1. Mn₂AlC₂ (space group Cmmm, No. 65): MACE-MPA-0 (machine-learned potential) (remark: doubtful: it relaxed to a cell whose proportions differ from the given one's by over 8%) volume 8.6 Å³/atom
2. Hf₂NbTi₅Si₈ (space group Pmm2, No. 25): MACE-MPA-0 (machine-learned potential) volume 15.6 Å³/atom
3. CoIrNi₂Si₈ (space group R3̄m, No. 166), uniaxially strained by +1% along [0001]: GGA-PBEsol volume 13.5 Å³/atom
4. Ga₆SeS₅ (space group Cm, No. 8): SevenNet-l3i5+D3(BJ) (machine-learned potential) volume 22.1 Å³/atom
5. Sc₂GaN₃ (space group I4/mmm, No. 139), uniaxially strained by -1.2% along [001]: PET-OMat-S (machine-learned potential) volume 11.0 Å³/atom
6. Tl₆GaSb (space group P6̄m2, No. 187): GGA-PBE volume 30.5 Å³/atom
7. Li2MnFeO4 (space group C2/c): PBE+U volume 9.5 Å³/atom
8. Pd₄S₅F₃ (space group Imm2, No. 44): GGA-PBE volume 20.0 Å³/atom
9. rock-salt lanthanum phosphide (space group Fm3̄m, No. 225), -2.4% biaxial strain parallel to (001): GGA-PBEsol volume 25.7 Å³/atom [measured: unstrained LaP (Fm-3m): volume = 27.18 Å³/atom (diffraction)]
10. CsFeMo₂O₈ (space group P3̄m1, No. 164): PET-OMat-S (machine-learned potential) volume 19.3 Å³/atom
11. In₃GaAl₂N₆ (space group Cm, No. 8), +1.2% biaxial strain parallel to (001): GGA-PBEsol volume 13.2 Å³/atom
12. CuMn₂O₃ (space group I4/mmm, No. 139): SevenNet-0 (machine-learned potential) volume 10.6 Å³/atom